Compound	Space group	observed	Theory	Volume [Å³/atom]
BeCd₃Se₄	P4̄3m, #215	-	PBEsol	25
Sr₂SiGeH₁₂	R3̄m, #166	-	PBEsol+D3	10
Ca₄La₂As₃O₂	I4/mmm, #139	-	SevenNet-0 (machine-learned potential)	24
Ti9AlGa5	Cm	-	PBEsol	16
WSnS₄	Pmmn, #59	-	rVV10	22
Nb₂AlMo	Fm3̄m, #225	-	PET-OMat-S (machine-learned potential)	17
Au6In2Sn	C2/m	-	PBEsol	19
Cs₈S₂TeSe	C2/m, #12	-	r²SCAN	50
ordered Sc₂Te₀.₂₅Se₀.₇₅	Amm2, #38	-	PET-OMat-S (machine-learned potential)	21
Hf₃TiRh₄Si₄	Pm, #6	-	PET-OMat-S (machine-learned potential)	16
Ta₆C₅N	Amm2, #38	-	PET-MAD-S 1.6 (machine-learned potential)	12
hexagonal YH₃O₃	-	volume = 8.59 Å³/atom (diffraction)	r²SCAN	9
K2TaNbO6	I4mm	-	PBEsol	13
NbW2Se6	Cm	-	r²SCAN+D3(BJ)	21
HfSi6C7	Imm2	-	PBEsol	11
Ru₄Ni₃PtAl₈	I4/mmm, #139	-	PBEsol	13
Ti₂N₂S	Cmc2₁, #36	-	PBEsol	18
RuCoGaGe	F4̄3m, #216	-	SevenNet-0 (machine-learned potential)	13
CuSiAsS	R3m, #160	-	r²SCAN	19
Ni₂Pd₂CuAg	P1̄, #2	-	MACE-MPA-0 (machine-learned potential)	14
L12 AuCu₃	-	volume = 13.08 Å³/atom (diffraction)	r²SCAN	13
BaCF	C2/m, #12	-	PET-MAD-S 1.6 (machine-learned potential)	22
Zr5Ta3Co2Ni2	Cm	-	PBEsol	17
Lu₃Ru₂Ni	P4/mmm, #123	-	r²SCAN	18